First-principles data

Task: estimate the GW (G₀W₀@PBE) result for antifluorite lithium telluride.
Answer: computed minimum direct energy gap 4.549 eV

Q: What does GGA-PBEsol give for sodium chloride (uniaxially strained by +2% along [001])?
A: The computed minimum direct energy gap is 4.960 eV.
Experiment gives unstrained NaCl (Fm-3m) a band gap of 8.9 eV.

Task: estimate the PBE+D3 result for K5AgSe3 (P-62m) (+1.5% biaxial strain in the (0001) plane).
Answer: computed minimum direct energy gap 1.106 eV

Task: estimate the HSE06@PBE result for calcium selenogallate (I-4).
Answer: computed minimum direct energy gap 3.152 eV

Task: estimate the HSE06@PBE result for zinc telluride (+1% isotropic strain within the (110) plane).
Answer: computed minimum direct energy gap 2.080 eV
Experiment gives unstrained ZnTe (cubic, F-43m) a band gap of 2.26 eV (300 K).

Task: estimate the GW (G₀W₀@LDA) result for BaBrI (F-43m) (external pressure of 4 GPa).
Answer: computed minimum direct energy gap 5.723 eV
In experiments on BaBrI (Pnma) at ambient pressure, the band gap is 5.58 eV (measured exciton peak).

Q: What does WC give for cubic perovskite calcium stannate?
A: The computed minimum direct energy gap is 2.794 eV.

Task: estimate the PBE0@PBE result for Cd3SeTe2 (P3m1) (uniaxially strained by -0.5% along [1-100]).
Answer: computed minimum direct energy gap 1.589 eV

Task: estimate the GW (G₀W₀@PBEsol) result for ZnO (P42/mnm).
Answer: computed minimum direct energy gap 1.928 eV
Experiment gives ZnO (hexagonal, P63mc) a band gap of 3.3 eV.

Task: estimate the GGA-PBE result for strontium lanthanum aluminate (I4mm).
Answer: computed minimum direct energy gap 3.334 eV

Q: What does HSE06@PBE give for Na3AuH4O4 (Cm)?
A: The computed minimum direct energy gap is 1.330 eV.

Task: estimate the HSE06@PBE result for ordered Sn1.5Ge1.5N4 (Imm2).
Answer: computed minimum direct energy gap 1.260 eV